We ran PET-OMat-S (machine-learned potential) on Mg5SSe4 in Immm (remark: without LO-TO splitting) and found that its highest zone-center phonon is 306 cm⁻¹.
When a (110) surface slab of SnBeSb2 (around 11 Å in thickness, indices relative to the ordered structure's axes) is calculated with PBEsol, the work function is 4.62 eV.
We ran PBEsol+DMFT on neutral interstitial H (H(i)) in Ru2MnAs in Fm-3m (32 atoms per supercell) and found that its largest lasting moment of a d shell in the paramagnet is 3.636 μB and its largest instantaneous moment of a d shell is 3.781 μB.
When a Ge dopant on an Al site (Ge(Al)) (site 2 of 7) in Al4W in Cm (1 of 24 replaced) is calculated with r²SCAN, the density of states within about 0.4 eV of the Fermi level is 0.256 states/eV per atom.
When BaLa3 in P4/mmm is calculated with HSE06, the density of states within about 0.2 eV of the Fermi level is 1.331 states/eV per atom and the mean Fermi velocity is 3.285 10⁵ m/s.
When an Y dopant on a Mg site (Y(Mg)) in MgGeP2 in I-42d (1 of 8 replaced) is calculated with HSE06, the substitution energy is 0.37 eV.
When a neutral Rh vacancy (V(Rh)) in SnRh3Sr2 in R-3m (24-atom cell, chemical potentials of the pure elements) is calculated with PET-MAD-S 1.6 (machine-learned potential), the formation energy is 1.03 eV.
When NbW2TiO8 in Cmm2 is calculated with PBEsol, the bulk modulus is 271 GPa.
When a Cu dopant on a Pt site (Cu(Pt)) in PtSrBa in F-43m (1 of 8 replaced) is calculated with GAM (remark: doubtful), the substitution energy is 1.96 eV.
We ran MACE-MPA-0 (machine-learned potential) on D019 MoRh3 in P63/mmc and found that its volume is 14.3 Å³ per atom. As measured, it has a volume of 14.02 Å³/atom (diffraction).
We ran HISS on a neutral O vacancy (site 8 of 12) in CdGa5Al5O16 in Cm (27-atom cell) and found that its theoretical widest gap near the Fermi level is 4.274 eV and its theoretical gap between filled and empty levels is 4.274 eV.
When a 2D sheet of CdI2 is calculated with HISS, the ionization energy is 7.37 eV.
When PdNi2CoZr2Ge3 in Amm2 is calculated with PET-OMat-S (machine-learned potential), the bulk modulus is 152 GPa.
We ran HSE06 on Sc2Te3(11-20) surface in R-3 (10.6 Å thick film) and found that its ionization energy is 5.96 eV.
We ran r²SCAN on Sn3GeSi2 in P3m1 and found that its lattice constant a is 4.272 Å and its lattice constant c is 21.03 Å.
When the (11-20) surface of Mn2AuC in R-3m (8.6 Å film) is calculated with PBEsol+DMFT, the largest lasting moment of a d shell in the paramagnet is 3.142 μB and the largest instantaneous moment of a d shell is 3.388 μB.